* Hf3NbCu4 [P4/mmm]: LDA density of states within about 0.2 eV of the Fermi level 1.136 states/eV per atom
* Li2HgSiSe4 [I-42m]: vdW-DF2 volume 26 Å³/atom
* NiIr2Si2 [P-3m1]: GGA-PBEsol volume 13 Å³/atom
* wurtzite zinc oxide: HSE06 volume 12 Å³/atom [measured: volume 11.90 Å³/atom (293 K, diffraction)]
* Ti3Nb2V2N7 [R3m]: GGA-PBEsol volume 9 Å³/atom
* Sc3S [Cmcm], +3% uniaxial strain along [010], other dimensions held: r²SCAN density of states within about 0.2 eV of the Fermi level 0.857 states/eV per atom, energy relative to the unstrained cell 5.641 meV/atom, uniaxial stress, positive in tension 3.311 GPa
* PbZn3S3Te [R3m]: HSE06 (remark: doubtful: it includes the strain energy of another functional's geometry) formation energy -0.7 eV/atom
* CdHg3S2Te2 [R3m], +2% uniaxial strain along [1-100], other dimensions held: Stillinger-Weber (force field) energy relative to the unstrained cell 2.794 meV/atom, uniaxial stress, positive in tension 1.542 GPa
* Nb7C2N5 [Immm], Immm order with 48% unlike pairs: GGA-PBEsol formation energy -1.1 eV/atom
* Hf4SnS3Se7 [P3m1], +1.6% uniaxial strain along [1-100]: PET-MAD-S 1.6+D3(BJ) (machine-learned potential) energy relative to the unstrained cell 2.145 meV/atom, uniaxial stress, positive in tension 1.754 GPa
* CSe2 (carbon diselenide) [Pbcn]: HSE06+D3 volume 34 Å³/atom
* Pt4Cu3Al [I4/mmm]: PET-OMAD-S (machine-learned potential) formation energy -0.4 eV/atom